crystal, space group, system, experimental value, functional, remark, result
MgHgBr4, P-4m2, on the lattice of MgHgCl4, -, GW (G0W0@LDA), -, calculated smallest valence-to-conduction band gap at the same k-point 3.109 eV
Ti (titanium), P6/mmm, +1.6% biaxial strain in the (11-20) plane, unstrained Ti (P63/mmc): volume = 17.66 Å³/atom (diffraction), PBE, -, volume per atom 17.5 Å^3/atom
Ru8CuAl7, I4/mmm, +0.5% biaxial strain in the (001) plane, -, PBEsol, -, calculated band gap 0.00 eV
InGaO3 (indium gallium oxide), R32, -1.5% biaxial strain in the (0001) plane, "unstrained InGaO3 (β-Ga2O3 type, C2/m): band gap = 3.3 eV (approximate)", HSE06@PBE, -, calculated smallest valence-to-conduction band gap at the same k-point 3.128 eV
rock-salt YAs, Fm-3m, -, volume = 24.21 Å³/atom (diffraction), r2SCAN, -, volume per atom 24.7 Å^3/atom
Ca2ZnO3 (calcium zinc oxide), Immm, +2.4% biaxial strain in the (001) plane, -, PBEsol, -, calculated band gap 2.49 eV
ordered Hf0.5Zr0.5W0.5Mo1.5, R3m, +3% biaxial strain in the (0001) plane, -, PW91, -, average DOS within approximately ±0.2 eV of the Fermi level 0.530 states/eV per atom
SnSiGe2, P-4m2, -, -, RPBE, -, bulk modulus B_0 52 GPa
W4Se5Te3, Cm, -, -, PBE, doubtful, direction-averaged hole mass m_h (harmonic mean) 0.965 mₑ
ordered Sn0.5Ge0.5Sb2Te4, P2/m, +1.5% uniaxial strain along [100], -, rev-vdW-DF2, -, longest Sb–neighbour distance in the first coordination sphere 3.259 Å; mean transverse strain ε_trans -0.489 %
Pb3Si3N8, P-6, -, -, PBEsol, -, calculated band gap 0.00 eV
Li2GeWSe6, R3, -, -, r2SCAN, doubtful: it includes the strain energy of another functional's geometry, E_form -0.52 eV atom⁻¹
ordered AlP0.5As0.5, R3m, at 0.5 GPa, -, PBE, -, static k value 10.9
Mg3CdZn2Se6 (magnesium cadmium zinc selenide), P3m1, -, -, PBE, -, direction-averaged hole mass m_h (harmonic mean) 0.444 mₑ
BaFe2HfO6 (barium iron hafnium oxide), P4/mmm, -, -, PBEsol, -, crystallographic density D_x 8.296 g/cm³; ⟨d_NN⟩ 2.009 Å; a-axis length 3.746 Å; cell parameter along the c axis 7.468 Å; mean Fe-site bond distance (CN = 6) 1.891 Å
"SbO2 (antimony(III,V) oxide)", P42/mnm, -, -, PW91, -, average DOS within approximately ±0.2 eV of the Fermi level 0.337 states/eV per atom; energy relative to the C2/c phase 120.4 meV per atom